r2SCAN+rVV10 predicts that RhTe2 (rhodium ditelluride) (Pnnm, orthorhombic) has a crystallographic density Dx of 8.32 g/cc, a crystal binding energy relative to isolated atoms of 4.04 eV per atom and an electronic DOS g(EF) of 0.754 per eV per atom. In experiments on RhTe2 (pyrite, Pa-3), the density is 8.89 g/cm³ (polycrystal, X-ray density from lattice parameter). DFT-r2SCAN gives PtP2 (platinum diphosphide) (C2/c, monoclinic) an atomic volume of 16.9 Å^3/atom. Experiment gives PtP2 (Pa-3) a volume of 15.40 Å³/atom (diffraction). DFT-r2SCAN predicts that Ti2Ta4ZnGe (P4/mmm, tetragonal) has a crystallographic density Dx of 11.93 g/cc, a formation energy ΔEcp relative to the most competing phases of 103 meV/atom, a crystal binding energy relative to isolated atoms of 6.02 eV per atom and an electronic DOS g(EF) of 0.72 per eV per atom. r2SCAN+rVV10 gives Sr3H3I2Br (P4/nmm) a shear modulus μ of 17.4 GPa and a Young's modulus E of 42.5 GPa. DFT-r2SCAN predicts that ordered Na0.5Li1.5SO4 (P21, monoclinic) has an atomic volume of 12.6 Å^3/atom. G0W0@r2SCAN predicts that K2Zr3O7 (P21/m) (gap: G0W0) has a computed G0W0 direct quasiparticle gap of 6.88 eV. TASK predicts that W(PO4)N (Cmc21, orthorhombic) has an excess of the minimum direct energy gap over Eg (DFT, TASK functional) of 0.00 eV. DFT-r2SCAN predicts that BaBe2Si2 (I4/mmm, tetragonal) has a redness minus yellowness (a* − b*) of 9. r2SCAN with independent particles and HSE06's gap, at long wavelengths gives ScSBr (Cmcm) a static birefringence Δn (IPA) of 0.145 and an index of refraction n(λ → ∞) at the independent-particle level of 2.14. optB86b-vdW predicts that TlZnGaSe4 (I-4, tetragonal) has an E_f of -0.45 eV per atom. DFT-r2SCAN gives ferroelectric tin thiohypodiphosphate an electronic dielectric constant of 6.52, a lowest optical phonon frequency at Γ of 32 1/cm and a max. Gamma-point phonon frequency (incl. LO/TO splitting) of 612 1/cm. DFT-r2SCAN gives ThIrGa (P-62m, hexagonal) a hyperbolic window width ΔE of 0.00 eV, a C* (CIE L*C*h) of 5, a CIELAB lightness of 75, a red–green coordinate a* of 4, a b* color value (+ yellow, − blue) of -2 and a minimum plasma energy over polarizations of 3.00 eV.